Computed values

BiGa7Ti8F48 (P-1)
functional: r2SCAN+U
volume: 12.8 Å³/atom

ZnH2C4O4 (C2/c), Tl dopant on a Zn site (TlZn)
functional: r2SCAN, against HSE06's band edges
defect's donor level, below the conduction-band bottom: 2.12 eV
defect's acceptor level, above the valence-band top: 2.88 eV
defect's deepest level, from the nearer band edge: 2.12 eV
peak of the defect's emission: 1.57 eV
defect's classical barrier to capture: 0.62 eV

AgZn2InTe4 (I-42m)
functional: HSE06
calculated band gap: 1.52 eV

hexagonal gadox (P-3m1)
functional: HSE06
calculated least direct gap: 4.31 eV
calculated band gap with spin-orbit coupling: 4.03 eV
measured: optical gap = 4.6 eV (roughly, at an unstated temperature)